{"compound": "InScO2", "space_group": "R-3m", "method": "DFT-LDA", "min. optical phonon freq. at Γ (imag. as negative) [cm⁻¹]": 95.69}
{"compound": "RbCaSbI6", "space_group": "P312", "system": "+1.5% biaxial strain in the (0001) plane", "method": "PET-OMAD-S (machine-learned potential)", "min. optical phonon freq. at Γ (imag. as negative) [cm⁻¹]": 10.63}
{"compound": "KRbIn2As2O", "space_group": "Cm", "method": "HSE", "min. optical phonon freq. at Γ (imag. as negative) [cm⁻¹]": 60.37}
{"compound": "SrLa2Ga3", "space_group": "P4/mmm", "method": "HSE", "min. optical phonon freq. at Γ (imag. as negative) [cm⁻¹]": 51.30}
{"compound": "Sn3Si", "space_group": "Pmma", "method": "HSE", "min. optical phonon freq. at Γ (imag. as negative) [cm⁻¹]": 40.70}
{"compound": "Pb7SnTe8", "space_group": "Fm-3m", "method": "GGA-PBEsol", "min. optical phonon freq. at Γ (imag. as negative) [cm⁻¹]": 24.13, "orientation-averaged phonon thermal conductivity at 300 K [W/mK]": 1.969, "isotopically pure lattice thermal conductivity κ_pure at 300 K, averaged over x, y and z [W/mK]": 1.976}
{"compound": "Sn5GeSi3C3", "space_group": "Cm", "system": "+2% (010) biaxial strain, out-of-plane dimension fixed", "method": "r²SCAN", "min. optical phonon freq. at Γ (imag. as negative) [cm⁻¹]": 76.09}
{"compound": "ordered MgS0.2Te0.8", "space_group": "I-4m2", "method": "PET-OMAD-S (machine-learned potential)", "min. optical phonon freq. at Γ (imag. as negative) [cm⁻¹]": 37.01, "orientation-averaged phonon thermal conductivity at 300 K [W/mK]": 5.543, "lattice contribution to the thermal conductivity normal to the c axis at 300 K [W/mK]": 6.449, "isotopically pure lattice thermal conductivity κ_pure at 300 K, averaged over x, y and z [W/mK]": 5.688}
{"compound": "rhombohedral elemental antimony", "space_group": "R-3m", "system": "+0.5% isotropic strain within the (11-20) plane", "method": "HSE", "min. optical phonon freq. at Γ (imag. as negative) [cm⁻¹]": 128.5}
{"compound": "alpha-dilithium oxide", "system": "shear strain of +2.25% between the [001] and [110] directions", "experiment": "unstrained Li2O (Fm-3m): electronic permittivity 2.68 (infrared reflectivity), refractive index 1.644 (at 589.3 nm, 293 K)", "method": "r2SCAN+D3(BJ)", "min. optical phonon freq. at Γ (imag. as negative) [cm⁻¹]": 466.0, "direction-averaged optical dielectric constant": 2.732, "directionally averaged long-wavelength refractive index": 1.653}
{"compound": "wurtzite carborundum", "method": "GGA-PBEsol", "min. optical phonon freq. at Γ (imag. as negative) [cm⁻¹]": 253.4}
{"compound": "Cl", "space_group": "P21/c", "system": "at 3 GPa", "method": "HSE06+D3", "min. optical phonon freq. at Γ (imag. as negative) [cm⁻¹]": 86.06}
{"compound": "SbTe5", "space_group": "P2/m", "system": "+3% (001) biaxial strain, out-of-plane dimension fixed", "method": "HSE", "min. optical phonon freq. at Γ (imag. as negative) [cm⁻¹]": -75.25}
{"compound": "SnAgSb", "space_group": "P4/nmm", "method": "PET-OMat-S (machine-learned potential)", "min. optical phonon freq. at Γ (imag. as negative) [cm⁻¹]": 13.82}
{"compound": "ordered Mg0.25Cd0.25Zn0.5O", "space_group": "I-4m2", "method": "DFT-LDA", "min. optical phonon freq. at Γ (imag. as negative) [cm⁻¹]": 122.5}
{"compound": "RbAu3Si", "space_group": "R3m", "system": "+1.5% (11-20) biaxial strain, out-of-plane dimension fixed", "method": "HSE", "min. optical phonon freq. at Γ (imag. as negative) [cm⁻¹]": 43.46}
{"compound": "Pb6CdSe7", "space_group": "I4/mmm", "method": "r²SCAN", "min. optical phonon freq. at Γ (imag. as negative) [cm⁻¹]": -52.57}
{"compound": "HfTi2S6", "space_group": "P-31m", "system": "-1% isotropic strain within the (0001) plane", "method": "rVV10", "min. optical phonon freq. at Γ (imag. as negative) [cm⁻¹]": 55.75}
{"compound": "ZnSc2O", "space_group": "R3m", "system": "in the unit cell of MgSc2O", "method": "HSE", "min. optical phonon freq. at Γ (imag. as negative) [cm⁻¹]": 85.48}
{"compound": "IrAsTe", "space_group": "Pmn21", "method": "r²SCAN", "min. optical phonon freq. at Γ (imag. as negative) [cm⁻¹]": 99.30}
{"compound": "Ca2OTe", "space_group": "P4/nmm", "method": "r²SCAN", "min. optical phonon freq. at Γ (imag. as negative) [cm⁻¹]": 61.65}
{"compound": "ordered Mg0.5Zn0.25Cd0.25Se", "space_group": "Cm", "system": "+1% isotropic strain within the (010) plane", "method": "GGA-PBEsol", "min. optical phonon freq. at Γ (imag. as negative) [cm⁻¹]": 43.25, "direction-averaged optical dielectric constant": 5.982, "directionally averaged long-wavelength refractive index": 2.446}
{"compound": "PdAl2", "space_group": "Fm-3m", "method": "DFT-LDA", "min. optical phonon freq. at Γ (imag. as negative) [cm⁻¹]": 247.1}
{"compound": "BaAg2SiSTe3", "space_group": "Cm", "method": "HSE", "min. optical phonon freq. at Γ (imag. as negative) [cm⁻¹]": 18.57}
{"compound": "GaAl2Sb3", "space_group": "P3m1", "system": "4 GPa", "method": "GGA-PBEsol", "min. optical phonon freq. at Γ (imag. as negative) [cm⁻¹]": 38.28, "orientation-averaged phonon thermal conductivity at 300 K [W/mK]": 24.73, "lattice contribution to the thermal conductivity normal to the c axis at 300 K [W/mK]": 25.04, "κ_L along the c axis at 300 K [W/mK]": 24.12, "isotopically pure lattice thermal conductivity κ_pure at 300 K, averaged over x, y and z [W/mK]": 25.28}
{"compound": "cadmium carbodiimide", "space_group": "R-3m", "system": "shear strain of +3.6% between the [11-20] and [1-100] directions", "method": "PET-OMAD-S (machine-learned potential)", "min. optical phonon freq. at Γ (imag. as negative) [cm⁻¹]": 180.0}
{"compound": "KZrSbO5", "space_group": "C2/c", "system": "in the unit cell of KZrPO5", "method": "r²SCAN", "min. optical phonon freq. at Γ (imag. as negative) [cm⁻¹]": -50.46, "direction-averaged optical dielectric constant": 3.731, "directionally averaged long-wavelength refractive index": 1.932}
{"compound": "CaAl2Te4", "space_group": "I422", "method": "GGA-PBEsol", "min. optical phonon freq. at Γ (imag. as negative) [cm⁻¹]": 48.77, "orientation-averaged phonon thermal conductivity at 300 K [W/mK]": 1.351, "lattice contribution to the thermal conductivity normal to the c axis at 300 K [W/mK]": 0.786, "κ_L along the c axis at 300 K [W/mK]": 2.482, "isotopically pure lattice thermal conductivity κ_pure at 300 K, averaged over x, y and z [W/mK]": 1.363}
{"compound": "ordered Mg0.2Cd0.2Zn0.6S", "space_group": "R3m", "method": "GGA-PBEsol", "min. optical phonon freq. at Γ (imag. as negative) [cm⁻¹]": 33.34, "direction-averaged optical dielectric constant": 5.709, "directionally averaged long-wavelength refractive index": 2.389, "extraordinary minus ordinary refractive index": -0.014}
{"compound": "Pb4SnS5", "space_group": "C2/m", "method": "PET-MAD-S 1.6 (machine-learned potential)", "min. optical phonon freq. at Γ (imag. as negative) [cm⁻¹]": 26.42}
{"compound": "ordered Sn0.25Ge1.75C", "space_group": "P3m1", "system": "uniaxial strain ε = +1% along [11-20]", "method": "r²SCAN", "min. optical phonon freq. at Γ (imag. as negative) [cm⁻¹]": 46.50}
{"compound": "HfZrMoAu", "space_group": "F-43m", "method": "GGA-PBEsol", "min. optical phonon freq. at Γ (imag. as negative) [cm⁻¹]": 121.1, "e-ph coupling constant": 0.409, "average distance an electron travels between collisions at 300 K [nm]": 5.232}